* scheelite-type SrMoO4 [I41/a], at 16 GPa: HSE06 hybrid DFT (remark: doubtful: two programs disagree under PBEsol) directionally averaged hole effective mass (harmonic mean) 2.154 m0
* tetragonal Sr2CrTaO6 [P4/mbm, tetragonal]: r2SCAN meta-GGA (remark: not the ground state) average volume per atom 12 Å3/atom
* tetragonal Pb4GeSe5 [I4, tetragonal]: mBEEF electron band mass 0.26 m0
* FeNiSn [F-43m]: DFT-LDA calculated bandgap energy 0.0 eV
* trigonal Mo2Ru3 [P3m1, trigonal]: r2SCAN meta-GGA lattice parameter a 2.745 angstrom, c 22.09 angstrom, ρ 11.40 g/cm3, average nearest-neighbour interatomic distance 2.682 angstrom, shortest bond length from Ru to its first coordination sphere 2.648 angstrom, longest Ru–X distance (X = first-shell neighbor) 2.745 angstrom
* Hf3Te4 [R-3m]: HSE06 hybrid DFT calculated bandgap energy 0.0 eV
* monoclinic C6H12N2S4Sn [C2/c, monoclinic]: rVV10 calculated direct band gap 2.714 eV
* orthorhombic TiPd3Au2 [Cmmm, orthorhombic]: r2SCAN+rVV10 electronic density of states near the Fermi level (within about 0.2 eV) 0.445 states/eV per atom
* rhombohedral Ba2BiBr [R-3m, rhombohedral]: r2SCAN meta-GGA calculated direct band gap 1.221 eV
* trigonal InAl5As4Bi2 [P3m1, trigonal]: SOGGA electronic density of states near the Fermi level (within about 0.4 eV) 0.184 states/eV per atom, Hill shear modulus 18.21 GPa, Young's modulus E in the Hill approximation 49.41 GPa, second-order elastic constant C11 82.51 GPa, second-order elastic constant C12 42.47 GPa, second-order elastic constant C13 41.97 GPa
* tetragonal Rb2MoOCl5 [I4mm, tetragonal]: HSE06 hybrid DFT ΔHf -1.7 eV/atom
* monoclinic C8H4N2Se2 [P2_1/c, monoclinic]: rVV10 (remark: doubtful) electron band mass 6.53 m0
* Ir3Pt2Ni [C2/m]: r2SCAN meta-GGA ρ 20.24 g/cm3, average nearest-neighbour interatomic distance 2.660 angstrom, lattice parameter a 11.76 angstrom, unit-cell edge length b 2.725 angstrom, c 5.405 angstrom, β (conventional cell) 103.5 deg
* antiperovskite Lu3AlC: PET-MAD-S 1.6 (machine-learned potential) (remark: without LO-TO splitting) highest optical phonon frequency at Γ 438 cm⁻¹
* trigonal ThCu2Sb2 [P-3m1, trigonal], (0001) in-plane biaxial strain of +0.75%: OFR2 average volume per atom 23 Å3/atom
* tetragonal LaVGeN [P4/nmm, tetragonal]: PET-OMat-S (machine-learned potential) ΔHf -0.8 eV/atom
* Te3As4 [R-3m], -2.4% biaxial strain in the (0001) plane: r2SCAN+D3(BJ) strain perpendicular to the (0001) plane 4.208 %
* trigonal La3Y2LuO9 [P3m1, trigonal], biaxially strained by -2.25% in the (10-10) plane, cell otherwise fixed: r2SCAN meta-GGA (remark: doubtful: the result may have an error that comes from the set-up or the analysis) longest Y–X distance (X = first-shell neighbor) 2.562 angstrom
* tetragonal SrTiO3 [I4/mcm, tetragonal], (110) in-plane biaxial strain of +0.75%: r2SCAN meta-GGA average volume per atom 12 Å3/atom [lab value: unstrained SrTiO3 (I4/mcm): volume = 11.84 Å³/atom (diffraction)]
* cubic Sc2RuPd [Fm-3m, cubic], with the lattice vectors of Sc2RuNi: r2SCAN meta-GGA average nearest-neighbour interatomic distance 2.749 angstrom, average Pd-site bond length (8 nearest neighbors) 2.749 angstrom
* CoIrGe2 [P21], +0.8% uniaxial strain along [001]: DFT (PBEsol) calculated bandgap energy 0.0 eV
* hexagonal MgAu5 [P-62m, hexagonal]: HSE06 hybrid DFT calculated bandgap energy 0.0 eV
* orthorhombic Al2IrCrO8 [Cmmm, orthorhombic]: r2SCAN meta-GGA ΔHf -2.1 eV/atom
* triclinic CaZrSiGeO7 [P1, triclinic]: HSE06 hybrid DFT calculated direct band gap 6.513 eV
* chalcopyrite CuAlTe2, biaxially strained by +3% in the (001) plane, cell otherwise fixed: DFT (PBEsol) calculated bandgap energy 0.8 eV [lab value: unstrained CuAlTe2 (I-42d): band gap = 2.06 eV (approximate)]
* α-CF4 [C2/c, monoclinic], at 2 GPa: MN12-SX calculated bandgap energy 12.4 eV
* WNi8 [I4/mmm]: optB88-vdW (remark: doubtful: it includes the strain energy of another functional's geometry) ΔHf -0.1 eV/atom
* rhombohedral ordered In0.75Ga0.25Se [R3m, rhombohedral], (0001) in-plane biaxial strain of -1%: rev-vdW-DF2 average volume per atom 28 Å3/atom
* tetragonal BaMgIn3 [I-4m2, tetragonal], ε_[100] = +1.5%, uniaxial: BEEF-vdW average volume per atom 31 Å3/atom
* orthorhombic ZrAu3 [Pmmn, orthorhombic]: EAM (force field) (remark: doubtful: it relaxed to a cell whose proportions differ from the given one's by over 8%) average volume per atom 19 Å3/atom
* orthorhombic CaMg2Ir [Cmcm, orthorhombic]: r2SCAN meta-GGA longest Ir–X distance (X = first-shell neighbor) 3.044 angstrom
* Nb5Fe4Au [P4/mmm]: r2SCAN meta-GGA (remark: doubtful; without LO-TO splitting) highest optical phonon frequency at Γ 235 cm⁻¹